HSE06 gives K3Ag3P2 (space group R-3m) a volume of 27.2 Å^3/atom. r2SCAN gives U2Pd2In (space group P4/mbm) a volume of 22.8 Å^3/atom. As measured, CaPtGe (Pnma) has a volume of 19.59 Å³/atom (diffraction). r2SCAN gives CaPtGe (space group P213) a volume of 22.4 Å^3/atom. In the lab, Tl2PbZrSe4 (C2/c) shows a volume of 27.93 Å³/atom (296 K, diffraction). r2SCAN+rVV10 gives Tl2PbZrSe4 (space group C2/c) a volume of 28.1 Å^3/atom. PBE gives CsBiS2 (space group R-3m) a volume of 31.3 Å^3/atom. r2SCAN+U predicts that LiFeF4 (space group P-1) has a volume of 11.1 Å^3/atom. r2SCAN+rVV10 predicts that LuMgPtTl (space group F-43m) has a volume of 19.4 Å^3/atom. When MgCl2 (P-3m1) is measured, the volume is 22.68 Å³/atom (diffraction). r2SCAN+rVV10 gives beta-MgCl2 a volume of 22.1 Å^3/atom. r2SCAN predicts that PmMg9Cd6Bi11 (space group P1) has a volume of 31.7 Å^3/atom. r2SCAN predicts that HfNb2C3 (space group P-3m1) has a volume of 11.6 Å^3/atom. r2SCAN gives EuRhAlH (space group P4/nmm) a volume of 16.9 Å^3/atom. Experiment gives Sr2CuF6 (Cmce) a volume of 14.88 Å³/atom (diffraction). PBEsol gives Sr2CuF6 (space group P21) a volume of 15.0 Å^3/atom. r2SCAN+rVV10 gives CaAl2As2 (space group R-3m) a volume of 23.1 Å^3/atom. In the lab, Mg3(BO3)F3 (P63/m) shows a volume of 10.41 Å³/atom (diffraction). r2SCAN gives Mg3(BO3)F3 (space group P63/m) a volume of 10.4 Å^3/atom. r2SCAN predicts that PbCdF6 (space group R-3) has a volume of 15.6 Å^3/atom. r2SCAN predicts that LuAcBe2Si2 (space group P63/mmc) has a volume of 19.1 Å^3/atom. r2SCAN+rVV10 predicts that BaOs2P2 (space group I4/mmm) has a volume of 19.9 Å^3/atom. HSE06 predicts that CsN5 (space group Cm) has a volume of 22.1 Å^3/atom. r2SCAN+rVV10 gives Mn4As2Te (space group I-4m2) a volume of 23.2 Å^3/atom. Measurements on Mn2V2O7 (C2/m) find a volume of 12.85 Å³/atom (diffraction). r2SCAN+U gives Mn2V2O7 (space group P-31m) a volume of 15.0 Å^3/atom. PBE predicts that Sc4Ti4V3Ir5 (space group P-43m) has a volume of 16.2 Å^3/atom. r2SCAN gives LiCa2Zn (space group P4/mmm) a volume of 27.8 Å^3/atom. Experiment gives NaAlSiO4 (P32) a volume of 13.44 Å³/atom (300 K, diffraction). r2SCAN gives NaAlSiO4 (space group P-6) a volume of 8.7 Å^3/atom. Measurements on Sn2P2O7 (P-1) find a volume of 15.19 Å³/atom (293 K, diffraction). r2SCAN gives Sn2P2O7 (space group I41md) a volume of 39.5 Å^3/atom. r2SCAN predicts that ScTiFeSi2 (space group C2/m) has a volume of 15.1 Å^3/atom. r2SCAN+U predicts that CuNi2O3 (space group C2/m) has a volume of 9.4 Å^3/atom. r2SCAN gives NaTmMg2Pb4 (space group I4/mmm) a volume of 26.1 Å^3/atom. Experiment gives Ba2ZnWO6 (Fm-3m) a volume of 13.37 Å³/atom (diffraction). PBEsol gives double perovskite Ba2ZnWO6 a volume of 13.2 Å^3/atom. r2SCAN+rVV10 predicts that CuMn2GaTe4 (space group I-42m) has a volume of 28.7 Å^3/atom. PBE gives MnGaSi (space group P4/nmm) a volume of 14.1 Å^3/atom. r2SCAN gives Cs3LiSn4 (space group P-4m2) a volume of 45.8 Å^3/atom. r2SCAN gives BaNiF6 (space group R-3m) a volume of 13.5 Å^3/atom.